First-principles data

[PBEsol] Heusler-type trimanganese silicide (remark: doubtful): average DOS within approximately ±0.2 eV of the Fermi level = 0.991 states/eV per atom, average Fermi velocity = 1.813 10⁵ m/s, spin polarization near the Fermi level = 72.13 %, largest atomic spin magnetic moment = 2.206 Bohr magnetons [lab value: ordered moment = 0.2 μB (Heusler type, for Mn, Mn II site, approximate)]
[r2SCAN] BaAu2O2 (I41/amd, No. 141): mean atomic volume = 19.1 Å^3/atom
[sX-LDA] 1T-tantalum diselenide, +2% axial strain in the [1-100] direction: average DOS within approximately ±0.2 eV of the Fermi level = 0.454 states/eV per atom, average Fermi velocity = 6.053 10⁵ m/s, strain energy per atom = 3.768 meV/atom, stress along the uniaxial loading direction (positive for tension) = 2.973 GPa
[PET-OMat-S (machine-learned potential)] La2AuAg3 (Pmm2, No. 25): bulk modulus B_0 = 56 GPa
[HSE06] Pb4SSe2Te (R3m, No. 160), at 4 GPa: mean atomic volume = 27.9 Å^3/atom
[MACE-MPA-0 (machine-learned potential)] PtAg5 (P2/m, No. 10): highest phonon frequency at q = 0 for the cell used in the calculation = 161.0 cm-1
[PBEsol] AgAlSiSe4 (I-4) (remark: doubtful: two programs disagree under PBEsol): signed birefringence (n_ε − n_ω) = -0.038
[PBEsol] Hf2Sn (I4/mmm) (remark: without LO-TO splitting): highest-frequency Γ mode without LO–TO splitting = 154 cm-1
[HSE06] Al5P4Sb (Imm2), on the lattice of Ga5P4Sb: theoretical energy band gap = 1.16 eV
[r2SCAN] MgAgF3 (R-3, No. 148): lowest optical-branch frequency at the BZ center (negative for an imaginary mode) = 76.24 cm-1, average high-frequency dielectric constant = 2.419, directionally averaged long-wavelength refractive index = 1.555, signed birefringence (n_ε − n_ω) = -0.005
[N12] CrNi2Ag (P4/mmm, No. 123): lowest optical-branch frequency at the BZ center (negative for an imaginary mode) = 93.43 cm-1
[r2SCAN] RhIrCu6 (P4/mmm, No. 123): intrinsic resistivity at 300 K = 12.0 micro-ohm cm
[LDA] NbTeS4 (C2/m, No. 12) (remark: doubtful: it includes the strain energy of another functional's geometry): excess enthalpy over a mechanical mixture of C2 TeS2 and C2 NbS2 = 55.13 meV/atom
[LDA] Heusler NbCo2Al (Fm-3m), +1.5% shear strain between [001] and [110]: average DOS within approximately ±0.2 eV of the Fermi level = 0.734 states/eV per atom, average Fermi velocity = 2.244 10⁵ m/s, spin polarization near the Fermi level = 2.77 %, largest atomic spin magnetic moment = 0.849 Bohr magnetons [lab value: unstrained NbCo2Al (Fm-3m): ordered moment = 0.67 μB (for Co)]
[WC] SrPbSe2 (P4/mmm, No. 123): hole effective mass (harmonic mean over directions) = 0.140 m0, Voigt–Reuss–Hill shear modulus = 27.14 GPa, isotropic Young's modulus in the Voigt–Reuss–Hill (VRH) scheme = 68.93 GPa, single-crystal elastic constant C11 = 86.62 GPa, single-crystal elastic constant C12 = 48.11 GPa
[HSE06] In4BAs2PSb2 (Cm, No. 8): theoretical energy band gap = 0.39 eV
[PBEsol] ScAl2N3 (I-4m2, No. 119): signed birefringence (n_ε − n_ω) = 0.033
[HSE06] LiSb3O4Br2 (Amm2, No. 38): theoretical lowest direct band-gap energy E_dir = 3.500 eV
[HSE06] CsWBr6 (R-3m), +1.5% biaxial strain in the (0001) plane: strain energy per atom = 0.518 meV/atom, ⟨σ_∥⟩ (tension positive) = 0.108 GPa
[rSCAN] Ti2SiO6 (C2, No. 5) (remark: doubtful: it includes the strain energy of another functional's geometry): formation energy per atom = -3.17 eV/atom
[PET-OMat-S (machine-learned potential)] B2PAs (Pmc21, No. 26): lowest optical-branch frequency at the BZ center (negative for an imaginary mode) = 137.9 cm-1
[optB86b-vdW] LaAuGa2Al4 (P4/mmm, No. 123): average DOS within approximately ±0.2 eV of the Fermi level = 0.244 states/eV per atom
[HSE06+BSE] Zn2Ga3AlO8 (R-3m), -1.5% biaxial strain in the (0001) plane: refractive index n at 589 nm with electron-hole interaction = 1.906
[PBEsol] Cs2RbKH4 (P4/mmm, No. 123): bulk modulus B_0 = 11 GPa